We ran HSE06 hybrid DFT on Ba2CoOsO6 in P4/mmm, #123 (P4/mmm order with 67% unlike pairs) and found that its calculated electronic band gap is 0.00 eV. When C7H4BrNS in P2_1, #4 (at 1.5 GPa) is calculated with HSE06+D3, the calculated electronic band gap is 3.25 eV. We ran BEEF-vdW on CaSrV2O6 in I-42m, #121 (at 4 GPa) and found that its calculated electronic band gap is 0.00 eV. We ran HSE06 hybrid DFT on RbCuC2 in P4_2/mmc, #131 and found that its calculated electronic band gap is 3.28 eV. Measurements on unstrained HfSe3 (P21/m) find a band gap of 1.02 eV. When HfSe3 in Cmcm, #63 (+1% biaxial strain in the (010) plane, other dimensions held) is calculated with r2SCAN+D3(BJ), the calculated electronic band gap is 0.47 eV. We ran HSE06 hybrid DFT on CaRhF6 in R-3, #148 and found that its calculated electronic band gap is 2.21 eV. We ran BEEF-vdW on Mn6SiGeC2 in I-42m (+3% biaxial strain in the (001) plane) and found that its calculated electronic band gap is 0.00 eV. When Mg5SnS4Te2 in P3m1 is calculated with HSE06 hybrid DFT, the calculated electronic band gap is 1.57 eV. We ran DFT-LDA on Cd2Pb2Sb3P in C2, #5 (on the lattice of Cd2Ge2Sb3P) and found that its calculated electronic band gap is 0.00 eV. When antiperovskite Co4N is calculated with DFT (PBEsol), the calculated electronic band gap is 0.00 eV. We ran PBEsol+SOC on Co3Pd2 in P4/mmm, #123 and found that its calculated electronic band gap is 0.00 eV. We ran HSE06 hybrid DFT on Ca4SbBr5 in C2/m (+1.5% uniaxial strain along [010]) and found that its calculated electronic band gap is 2.28 eV. When MgIr2O6 in P4_2/mnm, #136 is calculated with LAK, the calculated electronic band gap is 0.00 eV. When HgZn4S2Se3 in R3m (-2.4% biaxial strain in the (10-10) plane) is calculated with TASK, the calculated electronic band gap is 1.95 eV. We ran r2SCAN-L on Cl in Pbca (at 6 GPa) and found that its calculated electronic band gap is 2.09 eV. We ran rev-vdW-DF2 on Cd3Hg3Se2Te4 in Cm and found that its calculated electronic band gap is 0.00 eV.